Calculations on Si₇C₃ [No. 8] with PBE+D3 yield a density of states within about 0.4 eV of the Fermi level of 0.199 states/eV per atom.
With rVV10, we obtain for MoSeTe [P63mc] an elastic constant C13 of 14.86 GPa, an elastic constant C33 of 54.92 GPa, an elastic constant C44 of 15.39 GPa and a Poisson's ratio (Hill average) of 0.237.
Calculations on a 2D slab of PbSnO₂ [No. 99] (layer count 1) with PBE0@PBE (remark: doubtful) yield an ionization potential of 6.7 eV.
With DFT-PBEsol, we obtain for Rb₂LiInCl₆ [No. 225] a lattice constant a of 10.09 Å, a density of 3.270 g/cm³, a mean distance to the nearest neighbour of 2.724 Å and a mean distance from Rb to its 12 nearest neighbours of 3.567 Å.
With HSE06@PBE, we obtain for Ga₂AlP₃ [No. 44] a theoretical smallest direct gap of 2.689 eV.
Calculations on Li₉PN₂ [No. 166] with DFT-PBEsol yield a mean electronic relative permittivity of 5.980 and a long-wavelength refractive index (mean over directions) of 2.445.
Calculations on hafnium orthosilicate (HfSiO₄) [No. 3] with DFT-PBE (remark: doubtful: it includes the strain energy of another functional's geometry) yield a formation energy of -3.0 eV per atom. In the lab, HfSiO4 (hafnon (zircon structure), I41/amd) shows a formation enthalpy of -2050.6 kJ/mol (298 K, drop solution calorimetry).
With RPBE+D3, we obtain for the (010) facet of Ga₃PAs₂ [No. 44] (5.9 Å thin film) an electron affinity of 4.5 eV.
Calculations on the (100) surface of LaSi2TaO8 [I-4m2] (10.4 Å film) with DFT-PBE yield an ionization potential of 6.9 eV.
Calculations on In replacing Cd (In_Cd) (site 2 of 2) in CdZnS₂ [No. 156] (1 out of 8) with DFT-PBE yield a lattice constant a of 4.011 Å, a lattice constant c of 13.37 Å, a mean distance from the doped site to its 4 nearest neighbours of 2.547 Å and a change in volume per atom of 1.050 %.
Calculations on the (111) facet of tantalum metal (Ta) [No. 229] (22.0 Å thin film) with DFT-PBE yield a mean distance to the nearest neighbour of 2.806 Å, a distance between the film's outermost nuclei of 20.47 Å and a shortest distance between two atoms of 2.630 Å.
With DFT-PBE, we obtain for a neutral C vacancy (V_C) (next to 4 Ta) in TaSiC₂ [No. 156] (32 atoms per supercell) a density of states within about 0.4 eV of the Fermi level of 0.231 states/eV per atom.
Calculations on Cd₂Zn₂TeSe₃ [No. 160] with PET-OMAD-S (machine-learned potential) yield a shear modulus (Hill average) of 18.81 GPa, a Young's modulus (Hill average) of 50.39 GPa, an elastic constant C11 of 81.09 GPa, an elastic constant C12 of 38.69 GPa, an elastic constant C13 of 35.14 GPa and an elastic constant C33 of 91.48 GPa.
Calculations on the (001) surface of Ru2Rh [Cmcm] (6.4 Å film) with optB88-vdW yield a work function of 5.3 eV.
With DFT-PBE, we obtain for a neutral As-on-P antisite (As_P) in Al₃PAs₂ [No. 44] (30 atoms per supercell) a mean outward shift of the defect site's first shell of neighbours of 0.066 Å and a largest shift of a host atom of 0.069 Å.
Calculations on a 2D slab of GdYBr₆ [No. 5] (layer count 1) with PBE+D3(BJ) yield a net magnetic moment of 0.9 μB per atom.
Calculations on GeBi2Te4 [R3m] with DFT-HSE06 (remark: doubtful: the step to a band edge, which was taken from another method's bands, may not hold here) yield a theoretical band gap of 0.5 eV. In experiments on GeBi2Te4 (R-3m), the band gap is 0.2 eV.
Calculations on the (010) facet of MnP-type palladium monosilicide (3.5 Å thin film) with DFT-PBEsol yield a work function of 4.7 eV.
Calculations on HfNb₂WO₈ [No. 47] with DFT-PBEsol yield a volume of 12 Å³ per atom.
With DFT-PBEsol, we obtain for pyrite iridium(IV) sulfide a formation energy of -0.4 eV per atom. Experimentally, IrS2 (Pnma) has a formation enthalpy of -138 kJ/mol.
With DFT-PBEsol, we obtain for SrPd₅ [No. 191] a density of states within about 0.4 eV of the Fermi level of 0.843 states/eV per atom.
With r2SCAN+D4, we obtain for a neutral Au vacancy (V_Au) (next to 10 Au and 2 Sb) in Au₅Sb [No. 155] (24 atoms per supercell) a density of states within about 0.4 eV of the Fermi level of 0.306 states/eV per atom.
With GFN1-xTB (tight binding), we obtain for a neutral Si vacancy (site 3 of 3) in Ge7Si3 [P1] (30-atom cell) a theoretical gap between filled and empty levels of 0.000 eV.
Calculations on Sn replacing Ti (Sn_Ti) in 1T-titanium(IV) selenide [No. 164] (1 out of 9) with optB88-vdW yield a density of states within about 0.4 eV of the Fermi level of 0.362 states/eV per atom.